Simulation summary

With HSE06 hybrid DFT, we obtain for BaGe7P10 (P1) a calculated smallest direct gap of 1.582 eV.

With DFT (PBEsol), we obtain for RhFeBaO6 (P312) (P = 1.5 GPa) (remark: doubtful) a unit-cell edge length a of 5.061 angstrom, a c-axis length of 5.485 angstrom, a crystal density of 5.352 g/cm³ and a mean nearest-neighbor separation of 1.925 angstrom.

With RPA@r2SCAN, we obtain for gallium (Im-3m) a total-energy difference E − E_Pa-3 of 6.59 meV atom⁻¹.

Calculations on CaPO3 (R-3) with PBEsol+D3(BJ) yield a calculated smallest direct gap of 2.565 eV.

With PET-OMat-S (machine-learned potential), we obtain for RhLa3Te2 (I4/mmm) a bulk modulus B0 of 50 GPa.

Calculations on NiCo3Fe3 (I4mm) ((110) in-plane biaxial strain of +2.4%) with r2SCAN meta-GGA yield an average volume per atom of 11.3 Å³/atom.

With PBEsol+U, we obtain for MnLaSbO6 (P312) ((0001) in-plane biaxial strain of +2%) a largest local spin magnetic moment μ_spin of 3.081 μB.

Measurements on C8H9NOS (P-1) find a volume of 10.35 Å³/atom (223 K, diffraction). With HSE06+D3, we obtain for C8H9NOS (P-1) an average volume per atom of 10.0 Å³/atom.

Calculations on PbRb2Te2 (Ibam) ((001) in-plane biaxial strain of -0.75%) with PET-OMat-S (machine-learned potential) yield an average volume per atom of 48.2 Å³/atom.

Calculations on MnGe2SSe2 (Imm2) with optB88-vdW yield a total magnetic moment per atom of 0.83 μ_B/atom.

With HSE06 hybrid DFT, we obtain for SnCd2Se3S (Cm) (Cm chemical order, 67% hetero-pairs) a crystal density of 4.912 g/cm³ and a mean nearest-neighbor separation of 2.506 angstrom.

With DFT-LDA, we obtain for ZnHgCaSi2 (I-4m2) an average volume per atom of 18.9 Å³/atom.

Calculations on IrCo3CuAl3 (P4mm) with MACE-MPA-0 (machine-learned potential) yield an enthalpy of formation of -0.32 eV per atom.

With r2SCAN meta-GGA, we obtain for indium niobate (C2/c) (remark: doubtful: two programs disagree under PBEsol) a b-axis lattice constant of 10.96 angstrom.

Calculations on AlPd4U (F-43m) with rVV10 yield an average volume per atom of 17.9 Å³/atom.

Calculations on Hf5Zn4Al (P4/mmm) with MS-B86bl yield an average volume per atom of 17.8 Å³/atom.

With rev-vdW-DF2, we obtain for ZrClI3 (P6_3mc) a calculated smallest direct gap of 2.448 eV.

With PBEsol+DMFT, we obtain for VRe3S4Te4 (R3m) a maximum dynamically screened moment of a d shell in the paramagnetic state of 0.164 μB, a highest instantaneous on-site magnetic moment of the d electrons of 1.794 μB and a mass enhancement m*/m of 1.048.

Calculations on InPdPtLa (P6_3mc) with HSE06 hybrid DFT (remark: doubtful: it includes the strain energy of another functional's geometry) yield an enthalpy of formation of -1.05 eV per atom.

With r2SCAN meta-GGA, we obtain for PbNiLi2O4 (P2/m) (remark: doubtful) a directional harmonic mean hole mass ⟨1/mh*⟩⁻¹ of 1.512 m_0.

With PET-MAD-S 1.6 (machine-learned potential), we obtain for ZrAu2K2Te4 (C2) a maximum phonon frequency at Γ (simulation cell) of 241.1 1/cm and an energy per atom referenced to the C222-ordered phase with 100% unlike pairs of 91.25 meV atom⁻¹.

Calculations on H2CdF4 (C2/m) (P = 2.5 GPa) with DFT (PBEsol) (remark: doubtful) yield a directional harmonic mean hole mass ⟨1/mh*⟩⁻¹ of 2.976 m_0.

With HSE06+D3, we obtain for Zr2SnS6 (P-3m1) (-2.4% biaxial strain in the (0001) plane) an average volume per atom of 22.4 Å³/atom.

With r2SCAN meta-GGA, we obtain for PbMgP2 (I-42d) (uniaxial [001] strain of +1.6%) a calculated smallest direct gap of 0.725 eV.

With r2SCAN+D3(BJ), we obtain for Bi2Te3-type indium(III) telluride (shear strain of +6.75% between the [1-100] and [11-20] directions) a DOS within ~0.2 eV of EF of 0.259 states/eV per atom, a strain-induced change in total energy of 10.61 meV atom⁻¹ and a shear stress τ of 1.617 GPa.

Calculations on BaNi3Si (P4/nmm) with r2SCAN meta-GGA yield an average volume per atom of 17.0 Å³/atom.

With PET-MAD-S 1.6 (machine-learned potential), we obtain for Ga3CuAgNi3 (Pmm2) an average volume per atom of 13.0 Å³/atom.

With DFT (PBEsol), we obtain for AlLiRb2H6 (Fm-3m) an average volume per atom of 12.7 Å³/atom.

With DFT (PBEsol), we obtain for BiCaSeS (R3m) an average volume per atom of 25.6 Å³/atom.

Calculations on La2Zr2O7 (Fd-3m) (-1% biaxial strain in the (001) plane) with HSE06 hybrid DFT yield a calculated band-gap energy of 5.62 eV.

Calculations on MgCd3Se3Te (Pmm2) with PET-OMAD-S (machine-learned potential) yield an average volume per atom of 23.2 Å³/atom.

Calculations on Cr5Ta4Ti (P4/mmm) with DFT-LDA (remark: doubtful: it includes the strain energy of another functional's geometry) yield an enthalpy of formation of 0.03 eV per atom.